Simulation summary

Crystal, Symmetry, System, expt., Theory, Remark, Result
stannite copper zinc germanium selenide, -, "point defect Si(Se), sublattice concentration 1/16", -, hybrid DFT (HSE06), -, substitution energy 3.00 eV
orthorhombic YNiAl2, "Cmmm, #65", "(100) slab, d_slab = 4.2 Å", -, hybrid DFT (HSE06), -, D(E) averaged from about 0.2 eV below to about 0.2 eV above EF 0.676 states/eV per atom
C14 Laves phase BaMg2, -, "point defect v(Mg)[0] (12-fold site), in the barium-rich limit, using a cell of 36 atoms", -, hybrid DFT (HSE06), doubtful: it includes the strain energy of another functional's geometry, formation energy 0.68 eV
orthorhombic CaScHf2N4, "Imma, #74", "(110) slab, d_slab = 4.6 Å", -, DFT (LDA), -, calculated energy band gap 0.00 eV
La3RuSn, P21/m, -, -, HISS, -, calculated energy band gap 0.00 eV
orthorhombic YZr3N4, "Cmmm, #65", "point defect v(N)[0] (next to 1 Y and 5 Zr), supercell of 32 atoms", -, hybrid DFT (HSE06), -, D(E) averaged from about 0.4 eV below to about 0.4 eV above EF 0.236 states/eV per atom
chalcopyrite copper gallium telluride, -, "point defect Sb(Cu), sublattice concentration 1/8", -, DFT (LDA), -, calculated E_LUMO − E_HOMO 0.000 eV
WRu5, -, "slab model of the (10-10) surface, ~8 Å thick ({11-20} of the parent hexagonal lattice), outermost Ru replaced by Co", -, DFT-PBEsol, -, total magnetic moment per atom 0.62 μB per atom
orthorhombic Ir6CoGa5, "Immm, #71", -, -, DFT (r2SCAN), -, total magnetic moment per atom 0.21 μB per atom
monoclinic Cu2ZrSe3, "P21/m, #11", -, -, rev-vdW-DF2, -, cell volume per atom 21.5 A^3/atom
orthorhombic LuGaO3, -, -, -, HSE12s+SOC, -, calculated energy band gap 6.10 eV
AgAlO2, P63/mmc, -, volume = 11.09 Å³/atom (diffraction), DFT-PBEsol, -, cell volume per atom 11.0 A^3/atom
GeAsSe, C2/m, "sheet, 5 layers", -, HISS, -, calculated lowest direct bandgap 1.649 eV
orthorhombic BaZnCl4, "Pbcn, #60", "(001) slab, d_slab = 10.2 Å", -, vdW-DF2, -, electron affinity (EA) 3.61 eV
orthorhombic RuIr3Si2, "Pmc21, #26", -, -, DFT (r2SCAN), -, D(E) averaged from about 0.4 eV below to about 0.4 eV above EF 0.476 states/eV per atom
tetragonal yttrium niobate, -, -, -, DFT-PBEsol, -, E_f -3.30 eV per atom
trigonal InGaAsSb, "P3m1, #156", -, -, DFT (r2SCAN), doubtful: it includes the strain energy of another functional's geometry, E_f -0.31 eV per atom
tetragonal LuPb2, "I4/mmm, #139", "(101) slab, d_slab = 10.9 Å", -, DFT-PBEsol, doubtful, D(E) averaged from about 0.2 eV below to about 0.2 eV above EF 0.859 states/eV per atom
tetragonal BaSr2Zn, "P4mm, #99", "(110) slab, d_slab = 5.7 Å", -, DFT (r2SCAN), -, D(E) averaged from about 0.2 eV below to about 0.2 eV above EF 1.094 states/eV per atom
InAl5P2Sb4, Cm, -, -, DFT-PBEsol, -, calculated largest energy gap near the Fermi level 0.332 eV; calculated E_LUMO − E_HOMO 0.332 eV
Ba2InPbP, -, "(010) film, about 10 Å thick (on the ordered crystal's own axes)", -, optPBE-vdW, -, electron affinity (EA) 3.32 eV
BaPdGe2, R-3m, -, -, DFT-PBEsol, -, E_f -0.68 eV per atom
orthorhombic Rb2LiVS4, "Fddd, #70", "(010) slab, d_slab = 16.3 Å", -, DFT (r2SCAN), -, electron affinity (EA) 4.04 eV
monoclinic TaVMo8Si6, "C2, #5", "point defect Va(Si)[0] (next to 8 Mo, 1 Ta and 1 V), supercell of 32 atoms", -, DFT (r2SCAN), -, D(E) averaged from about 0.4 eV below to about 0.4 eV above EF 0.615 states/eV per atom